Crystal, Symmetry, System, experiment, Functional, Remark, Result
scheelite ZrGeO4, -, -0.8% biaxial strain in the (100) plane, "unstrained ZrGeO4 (I41/a): highest zone-centre phonon 802 cm⁻¹ (powder, Raman spectroscopy)", HSE06, without LO-TO splitting, top optical phonon 815 cm⁻¹
Zn2SnSiP4, I-4, -, -, PBEsol, -, elastic Debye temperature 408.4 K
tetragonal AlIrO4, "I4_1md, #109", -, -, r2SCAN, -, volume 10 Å³ per atom
monoclinic HfMg2O4, "C2/m, #12", -, -, HSE06, -, computed smallest direct gap 5.551 eV
SrMgAg2, R-3m, -, -, BEEF-vdW, -, volume 27 Å³ per atom
orthorhombic Mn6V3NbTa2, "Cmmm, #65", -, -, r2SCAN, -, density 10.03 g/cm³; mean distance to the nearest neighbour 2.538 Å; lattice constant a 4.178 Å; lattice constant b 12.56 Å; lattice constant c 5.915 Å; mean distance from Nb to its 14 nearest neighbours 2.758 Å
tetragonal Ac4SeS3Br4, "I-42m, #121", -, -, r2SCAN, -, energy of formation -2.5 eV per atom
monoclinic TaLaMg2O6, "C2/m, #12", -, -, r²SCAN+D3(BJ), -, computed smallest direct gap 3.772 eV
triclinic InTlSr2Br5Cl, "P1, #1", -, -, LDA, -, computed smallest direct gap 3.448 eV
trigonal Mn3LiS4F2, "P-3m1, #164", +1% uniaxial strain along [11-20], -, rVV10, without LO-TO splitting, top optical phonon 345 cm⁻¹
tetragonal CuNb2Ge, "P4/mmm, #123", -, -, HSEsol, -, density of states within about 0.2 eV of the Fermi level 0.320 states/eV per atom; mean Fermi velocity 6.362 10⁵ m/s; shear modulus (Hill average) 66.12 GPa; Young's modulus (Hill average) 177.6 GPa; elastic constant C11 218.3 GPa; elastic constant C12 187.0 GPa
hexagonal ScTe, "P6_3/mmc, #194", +0.8% biaxial strain in the (0001) plane, -, r2SCAN, -, strain normal to the (0001) plane -0.841 %
rhombohedral HfLi2Cl6, "R-3, #148", -, -, rVV10, -, energy of formation -2.1 eV per atom
CuAlTe2, R-3m, -, -, LDA (VWN), -, density of states within about 0.2 eV of the Fermi level 0.477 states/eV per atom; mean Fermi velocity 5.926 10⁵ m/s
tetragonal FeLaC, "P4/nmm, #129", -, -, WC, -, computed band gap 0.0 eV
cubic RuSrCs2O6, "Fm-3m, #225", -, -, PBEsol, -, bulk modulus 76 GPa